Calculated properties

CdS (R3m), at 3 GPa
functional: r²SCAN
hole effective mass mh* harmonically averaged over directions: 0.384 m_e
expt.: CdS (P63mc) at ambient pressure: hole mass 0.8 m_e (density-of-states)

Be4MgTe5 (beryllium magnesium telluride) (I-4m2)
functional: GGA-PBEsol
hole effective mass mh* harmonically averaged over directions: 0.360 m_e
modulus of rigidity (Hill average): 29.11 GPa
E_Hill: 74.13 GPa
elastic stiffness coefficient c11: 102.5 GPa
elastic stiffness coefficient c12: 19.30 GPa

MnTeO3 (P21/c)
functional: r²SCAN
remark: not the ground state; doubtful
hole effective mass mh* harmonically averaged over directions: 2.939 m_e

K2InGaTe4 (potassium indium gallium telluride) (C2)
functional: r²SCAN
hole effective mass mh* harmonically averaged over directions: 0.587 m_e

wurtzite-stannite MgCu2SiSe4, +4.5% (010) biaxial strain, out-of-plane dimension fixed
functional: r²SCAN
remark: doubtful
hole effective mass mh* harmonically averaged over directions: 0.501 m_e

I2Br (C2), -1% uniaxial strain along [100]
functional: r²SCAN+D3(BJ)
remark: doubtful
hole effective mass mh* harmonically averaged over directions: 0.964 m_e

PbGe2SeTe2 (Immm)
functional: GGA-PBEsol
remark: doubtful: the gap is so narrow that the bands may be inverted
hole effective mass mh* harmonically averaged over directions: 0.058 m_e

Ba2LaTaO6 (P21/c), +2.25% shear strain between [001] and [010]
functional: r²SCAN
hole effective mass mh* harmonically averaged over directions: 1.974 m_e
strain energy Es: 0.800 meV atom⁻¹
tangential stress: 0.754 GPa

La2Y2O4I3Br (I4mm)
functional: r²SCAN+D3(BJ)
remark: doubtful
hole effective mass mh* harmonically averaged over directions: 0.725 m_e

ZrMo2O8 (P-3m1), +1% uniaxial strain along [11-20]
functional: r²SCAN+rVV10
remark: doubtful: the cells may differ in a second way, such as a distortion that only some of them made, so their differences needn't come from the stated change
hole effective mass mh* harmonically averaged over directions: 2.982 m_e

Al4InGaP4As2 (Cm)
functional: SCAN
hole effective mass mh* harmonically averaged over directions: 0.281 m_e

LiAg2TaSe4 (lithium silver tantalum selenide) (I-4), -4.5% uniaxial strain parallel to [100]
functional: HSE
remark: doubtful
hole effective mass mh* harmonically averaged over directions: 1.287 m_e

Sb2Ga2S5Se (C2)
functional: SCAN
hole effective mass mh* harmonically averaged over directions: 0.904 m_e

C10H10Br4N2Pt (C2/m), sheared by +1.5% between the [001] and [010] axes
functional: rVV10
remark: doubtful
hole effective mass mh* harmonically averaged over directions: 2.692 m_e

C2Cl4N3P (Cmcm), at 0.5 GPa
functional: r²SCAN+D4
hole effective mass mh* harmonically averaged over directions: 1.704 m_e

BiAsSe2Te (R-3m)
functional: rev-vdW-DF2
hole effective mass mh* harmonically averaged over directions: 0.238 m_e

Na2BaBe2F8 (sodium barium beryllium fluoride) (R-3m), cell parameters taken from Na2SrBe2F8
functional: HSE
remark: doubtful
hole effective mass mh* harmonically averaged over directions: 3.783 m_e

C11H8BrN3O (P-1), at 2 GPa
functional: r²SCAN+rVV10
remark: doubtful
hole effective mass mh* harmonically averaged over directions: 2.024 m_e

GaAlSe3 (gallium aluminum selenide) (Cmc21)
functional: rev-vdW-DF2
hole effective mass mh* harmonically averaged over directions: 0.632 m_e

LaYSiN2O2 (P3m1), cell parameters taken from LaYCN2O2
functional: DFT-LDA
remark: doubtful
hole effective mass mh* harmonically averaged over directions: 1.833 m_e

PbHg3S2Se2 (Pmm2), Amm2-ordered
functional: mTASK
hole effective mass mh* harmonically averaged over directions: 1.755 m_e

Pb4Cd2O4BrCl3 (P1), (010) biaxial strain, ε = -1.5%
functional: rVV10
hole effective mass mh* harmonically averaged over directions: 1.139 m_e
strain energy Es: 2.655 meV atom⁻¹
average of the two in-plane principal stresses (tension taken as positive): -1.272 GPa

CuNCO (Cmcm), at 8 GPa
functional: r²SCAN+D3(BJ)
hole effective mass mh* harmonically averaged over directions: 0.832 m_e

CuMnO2 (copper manganese oxide) (P-1), uniaxial ε_[100] = +2%, ε⊥ = 0
functional: vdW-DF2
hole effective mass mh* harmonically averaged over directions: 1.877 m_e
maximum atom-resolved spin moment: 3.513 Bohr magnetons
expt.: unstrained CuMnO2 (triclinic low-temperature crednerite (C-1 setting), P-1): ordered moment 3.03 μB (for Mn, 4 K, neutron powder diffraction)